Calculated properties

Experiment gives CuBS2 (I-42d) an optical gap of 3.61 eV (at an unstated temperature, by diffuse reflectance, on a powder). HSEsol gives orthorhombic CuBS2 (Pna21) a computed smallest direct band-gap energy E_g,dir of 3.41 eV, a volumetric mass density of 4.15 g cm⁻³ and an energy relative to competing phases of -82 meV per atom. HSE06 gives orthorhombic PtLaKO3 (Pmmn) a computed smallest direct band-gap energy E_g,dir of 1.70 eV. r2SCAN+rVV10 predicts that orthorhombic BaSiO2S (Pna21) has a computed smallest direct band-gap energy E_g,dir of 4.56 eV. In the lab, In2CdTe4 (I-4) shows a band gap of 1.2 eV (295 K, photocurrent spectroscopy). In the lab, In2CdTe4 (I-4) shows a smallest direct gap of 1.25 eV (293 K, unpolarized, optical absorption) and a density of 5.8 g/cm³. HSEsol gives defect stannite In2CdTe4 a computed smallest direct band-gap energy E_g,dir of 1.32 eV, a computed E_g (with SOC) of 1.03 eV, a volumetric mass density of 5.88 g cm⁻³ and an energy relative to competing phases of -16 meV per atom. HSE06 predicts that orthorhombic Bi3CaBa2K3 (Imm2) has a computed smallest direct band-gap energy E_g,dir of 1.36 eV. PBE0 gives SrSiF6 (F-43m) a computed smallest direct band-gap energy E_g,dir of 10.87 eV, a volumetric mass density of 3.41 g cm⁻³ and an energy relative to competing phases of 38 meV per atom. r2SCAN+U predicts that rhombohedral TcMnCl6 (R-3) has a computed smallest direct band-gap energy E_g,dir of 1.84 eV. HSE06 predicts that Fr2HfI6 (Fm-3m) has a computed smallest direct band-gap energy E_g,dir of 3.08 eV. r2SCAN+rVV10 predicts that tetragonal BaTl2GeTe4 (I-42m) has a computed smallest direct band-gap energy E_g,dir of 0.53 eV. HSE06 predicts that monoclinic ThAu2CaO4 (C2/m) has a computed smallest direct band-gap energy E_g,dir of 3.93 eV, a volumetric mass density of 8.47 g cm⁻³ and an energy relative to competing phases of 91 meV per atom. r²SCAN predicts that monoclinic Li3BeO5P (P21) has a computed smallest direct band-gap energy E_g,dir of 6.33 eV. r2SCAN+U gives monoclinic NiCs4O2Br3 (C2/m) a computed smallest direct band-gap energy E_g,dir of 2.03 eV.